{"compound": "TlYS2", "space_group": "R-3m", "system": "on the lattice of KYS2", "method": "HSE06@PBE", "theoretical lowest direct band-gap energy E_dir [eV]": 3.037}
{"compound": "ZnMg3O4", "space_group": "P4/mmm, tetragonal", "system": "-2.4% biaxial (001) strain at constant perpendicular cell length", "method": "DFT-PBEsol", "theoretical lowest direct band-gap energy E_dir [eV]": 3.901}
{"compound": "InAl2N3", "space_group": "P-3m1, trigonal", "system": "same cell size and shape as Sc2InN3", "method": "HSEsol", "theoretical lowest direct band-gap energy E_dir [eV]": 2.256}
{"compound": "ZnAl2O4 spinel", "space_group": "Fd-3m", "method": "LAK", "theoretical lowest direct band-gap energy E_dir [eV]": 4.998}
{"compound": "cadmium sulfide", "space_group": "P6_3mc, hexagonal", "method": "DFT-PBEsol", "theoretical lowest direct band-gap energy E_dir [eV]": 1.046, "expt.": "CdS (sphalerite, F-43m): band gap 2.42 eV (298 K)"}
{"compound": "Al2Os", "space_group": "I4/mmm, tetragonal", "system": "+1% biaxial (110) strain at constant perpendicular cell length", "method": "HSE06@PBE", "theoretical lowest direct band-gap energy E_dir [eV]": 1.972}
{"compound": "NaInO2", "space_group": "P63/mmc", "system": "on the lattice of CuInO2", "method": "DFT-r2SCAN", "theoretical lowest direct band-gap energy E_dir [eV]": 1.710, "expt.": "unstrained NaInO2 (rhombohedral delafossite, R-3m): band gap 3.9 eV (powder, diffuse reflectance spectroscopy)"}
{"compound": "SnSi3", "space_group": "P-4m2, tetragonal", "system": "under biaxial strain of -0.75% in the (001) plane", "method": "DFT-PBE", "theoretical lowest direct band-gap energy E_dir [eV]": 0.528}
{"compound": "Na2Te", "space_group": "Fm-3m", "system": "at 4 GPa", "method": "DFT-HSE06", "theoretical lowest direct band-gap energy E_dir [eV]": 3.335}
{"compound": "In2BP2As", "space_group": "I-4m2, tetragonal", "method": "LAK", "theoretical lowest direct band-gap energy E_dir [eV]": 0.499}
{"compound": "MgO", "space_group": "Fm-3m", "system": "at 12 GPa", "method": "DFT-r2SCAN", "theoretical lowest direct band-gap energy E_dir [eV]": 6.234, "expt.": "MgO (Fm-3m) at ambient pressure: band gap 7.6 eV"}
{"compound": "AlGaScN3", "space_group": "P3m1, trigonal", "method": "PW91", "theoretical lowest direct band-gap energy E_dir [eV]": 2.099}